| Compound | Space group | Method | Volume [Å³ per atom] | expt. |
|---|---|---|---|---|
| ZnZrO3 | Pca21 | DFT-r2SCAN | 11.5 | - |
| CrThS₃ | Pnma | DFT-r2SCAN | 20.8 | - |
| B₂S₃ | C2 | DFT-r2SCAN | 41.0 | B2S3 (P21/c): volume = 20.04 Å³/atom (diffraction) |
| olivine-type CoPO₄ | - | r2SCAN+U | 11.2 | - |
| Fe₈Ge₂Si₉ | P4̄c2 | DFT-r2SCAN | 12.7 | - |
| ScNbFe3Ge | P63mc | DFT-r2SCAN | 14.3 | - |
| IrSiO₄ | P2₁ | DFT-r2SCAN | 11.4 | - |
| NiAuO2(NO3) | P63/m | r2SCAN+rVV10 | 12.8 | - |
| ZrTa₅C₂ | P2₁/m | DFT-r2SCAN | 15.6 | - |
| Sr₂TiSiO₆ | P2₁2₁2₁ | r2SCAN+rVV10 | 13.4 | - |
| Ca5CAs2 | P21/c | r2SCAN+rVV10 | 24.8 | - |
| Ba3CrS5 | P63/mcm | DFT-r2SCAN | 25.0 | - |
| NaIn₄PbSb₃ | P4̄3m | r2SCAN+rVV10 | 33.2 | - |
| PdB | C2/m | DFT-r2SCAN | 10.7 | - |
| GaTi₃O₆ | P1 | r2SCAN+U | 12.2 | - |
| CrNbRuSe₆ | P1̄ | r2SCAN+rVV10 | 21.2 | - |
| ZnAl2B2ON4 | P21 | DFT-r2SCAN | 9.7 | - |
| LuHfCo₄ | F4̄3m | DFT-r2SCAN | 14.1 | - |
| LaGeO₂(PO₄) | P1̄ | r2SCAN+rVV10 | 12.4 | - |
| Ba₂GaO₃ | P1̄ | DFT-r2SCAN | 18.9 | - |
| In4C3PH11F12 | Cm | DFT-r2SCAN | 11.6 | - |
| GaZrO₄ | P1̄ | DFT-r2SCAN | 11.9 | - |
| Ni₃(PO₄)₂ | R3̄m | r2SCANh | 9.5 | Ni3(PO4)2 (P21/c): volume = 10.65 Å³/atom (diffraction) |
| TiRuO₄ | I4₁md | DFT-r2SCAN | 10.5 | - |
| Cu₂ZrO₅ | P1̄ | DFT-r2SCAN | 10.6 | - |
| Ru₂SiO₆ | P2₁ | DFT-r2SCAN | 11.0 | - |
| Fe₂Au₅As₃ | P1 | r2SCAN+rVV10 | 16.9 | - |
| V2RuAg | P4/nmm | DFT-r2SCAN | 14.3 | - |
| La3AgO5 | I4132 | DFT-r2SCAN | 19.1 | - |
| MnRhO₃ | P6₃/mmc | r2SCAN+U | 10.6 | - |
| AlSi₃ | Pmma | DFT-r2SCAN | 19.2 | - |
| Sn4As2Se | P4/nmm | r2SCAN+rVV10 | 25.4 | - |